First-principles data

1. Bi7F11O5 [C2], based on the r2SCAN crystal structure: QSGW with the vertex calculated band gap 6.8 eV [measured: band gap = 4.05 eV (UV-vis diffuse reflectance)]
2. hP12-WB2 [P63/mmc]: vdW-DF2 mean atomic volume 10 Å³/atom [measured: volume = 8.91 Å³/atom (diffraction)]
3. γ-N4Sn3: HSE bulk modulus 197 GPa [measured: bulk modulus = 158 GPa (powder, high-pressure X-ray diffraction in argon)]
4. A15 GaMo3 [Pm-3n]: PBE+D3 a-axis lattice constant 4.914 Å [measured: a = 4.939 Å (30 K, diffraction)]
5. Ba4O10Ru3 [Cmce]: vdW-DF3-opt2 calculated lowest direct bandgap 0.11 eV
6. K2O2 [Cmce]: vdW-DF2 calculated lowest direct bandgap 2.28 eV
7. orthorhombic AsCr: BEEF-vdW (remark: in its own antiferromagnetic order) net magnetization 0.0 μB/atom [measured: AsCr (zincblende, F-43m): saturation moment per atom = 1.5 μB (film, 300 K, epitaxial on GaAs(001), field in plane, SQUID magnetometry)]
8. Sc5Si3 [P6_3/mcm]: vdW-DF3-opt2 mean atomic volume 19 Å³/atom
9. antifluorite Na2O: r²SCANh a-axis lattice constant 5.481 Å [measured: a = 5.56 Å (fcc, 298 K)]
10. Ag2VI3O11 [Pbca]: GGA-PBEsol formation enthalpy -0.7 eV atom⁻¹
11. BeAl2O4 [Pnma]: AM05 C33 496 GPa, C44 138 GPa, C66 139 GPa
12. γ-Ni2O4Si: rev-vdW-DF2 mean atomic volume 9 Å³/atom [measured: volume = 9.30 Å³/atom (296 K, diffraction)]
13. Cs3Sb2I9 [P-3m1], on the r2SCAN+rVV10 structure: G0W0@r²SCAN calculated lowest direct bandgap 2.41 eV
14. Ag7AsS6 [P2_13]: vdW-DF3-opt2 a-axis lattice constant 10.452 Å [measured: a = 10.475 Å (diffraction)]
15. rutile F2Zn: r²SCAN+D3 optical dielectric constant 2.42
16. BFe2O12P3 [P6_3/m]: PBE+U mean atomic volume 12 Å³/atom [measured: volume = 11.49 Å³/atom (293 K, diffraction)]
17. H3NaO6Se2 [P2_1/c]: r²SCAN0 a-axis lattice constant 5.783 Å, cell length b 4.858 Å, unit cell dimension c 11.497 Å, ∠(a, c) 118.16 deg
18. hexagonal Na3Sb: HSE mean atomic volume 29 Å³/atom [measured: volume = 29.48 Å³/atom (diffraction)]
19. Ba4NaO12Sb3 [Im-3m]: BLYP mean atomic volume 15 Å³/atom [measured: volume = 14.18 Å³/atom (298 K, diffraction)]
20. α-BeH2 [Ibam]: GGA-PBE G (polycrystalline average) 24.4 GPa, isotropic Young's modulus 54.1 GPa, polycrystalline Poisson's ratio ν 0.107, C11 41.9 GPa, C12 -0.4 GPa, C13 1.5 GPa
21. BaSO4 [Pnma]: revPBE+D3 a-axis lattice constant 8.921 Å, cell length b 5.520 Å, unit cell dimension c 7.212 Å [measured: a = 8.88 Å (oP24, on the paper's own axes)]
22. Li2O3Si [Cmc2_1], based on the r2SCAN crystal structure: G0W0@HSE06 calculated lowest direct bandgap 9.80 eV
23. Al2O4Zn spinel, based on the r2SCAN crystal structure: G0W0@HSE06 calculated band gap 7.6 eV
24. full-Heusler Ni2HfSn [Fm-3m]: vdW-DF2 a-axis lattice constant 6.434 Å [measured: a = 6.24 Å (diffraction)]